Calculated properties

Q: What does HSE06 give for Ta₅WMn₄ (#123)?
A: The E_form is 0.31 eV/atom.

Q: What does r²SCAN give for ZrTe₃Se (#40)?
A: The electronic density of states near the Fermi level (within about 0.2 eV) is 0.166 states/eV per atom, the shear modulus (VRH average) is 24.06 GPa, the E_VRH is 57.34 GPa, the ν_H is 0.191, the longitudinal wave speed c_L in a polycrystal is 3.252 km/s and the transverse wave speed c_T in a polycrystalline solid is 2.009 km/s.

Q: What does HSE12s give for Pu2O2S (P-3m1) (+1.6% uniaxial strain along [0001])?
A: The maximum local spin moment is 4.449 μB, the elastic strain energy is 2.067 meV per atom and the tension-positive uniaxial stress is 2.224 GPa.

Q: What does LDA give for MgLi2SiS2Se2 (Pm) (Pm order with 58% unlike pairs)?
A: The calculated band gap is 2.52 eV.

Q: What does PET-OMAD-S (machine-learned potential) give for W₂Ti₂S₃Te₅ (#156) (remark: doubtful: it includes the strain energy of another functional's geometry)?
A: The E_form is -0.56 eV/atom.

Q: What does RPA@r²SCAN give for Ag6ZnGa (P-6m2)?
A: The E_form is -0.03 eV/atom.

Task: estimate the PET-MAD-S 1.6 (machine-learned potential) result for SnSb2Se2Te2 (Imm2).
Answer: E_form -0.14 eV/atom

Q: What does r²SCAN+D3(BJ) give for C₅H₁₃N₃O₃ (#2)?
A: The lattice constant a is 6.422 Å, the unit-cell parameter b is 6.677 Å, the unit-cell edge length c is 10.33 Å, the calculated density is 1.298 g/cc, the mean nearest-neighbor separation is 1.109 Å and the d_min(C–first shell) is 1.088 Å.
Measurements on C5H13N3O3 (P-1) find a = 6.439, b = 6.765, c = 10.527 Å (single crystal, 120 K, single-crystal X-ray diffraction, on the paper's own axes).

Task: estimate the rVV10 result for C7H9NO2S (P1) (remark: doubtful: the cell isn't fully relaxed).
Answer: calculated direct gap E_g,dir 3.963 eV

Q: What does LDA give for ScCrO₄ (#141) (ferromagnetic order) (remark: doubtful: it includes the strain energy of another functional's geometry)?
A: The E_form is -2.78 eV/atom.

Q: What does SevenNet-l3i5 (machine-learned potential) give for Ga₄SiC₄ (#186)?
A: The C44 is 75.32 GPa, the ν_H is 0.260, the longitudinal wave speed c_L in a polycrystal is 6.994 km/s, the transverse wave speed c_T in a polycrystalline solid is 3.984 km/s and the Debye temperature from elastic constants is 574.8 K.

Q: What does EV93 give for V₃B₄ (#71) ([001] axis strained uniaxially by -1.5%)?
A: The calculated band gap is 0.00 eV.

Q: What does HSE06 give for MgCu₂ZnO₄ (#5) (remark: doubtful)?
A: The magnetization M is 0.25 μ_B/atom.

Q: What does r²SCAN give for Fe₃Al (#225) (-1% biaxial strain parallel to (111)) (remark: doubtful)?
A: The cell volume per atom is 12.0 Å^3/atom.

Q: What does SevenNet-l3i5 (machine-learned potential) give for Pt₅NiGe₃ (#38) (pressurized to 12 GPa)?
A: The cell volume per atom is 14.4 Å^3/atom.

Task: estimate the r²SCAN+rVV10 result for CO2 (Pbcn) (remark: doubtful: it includes the strain energy of another functional's geometry).
Answer: E_form -1.35 eV/atom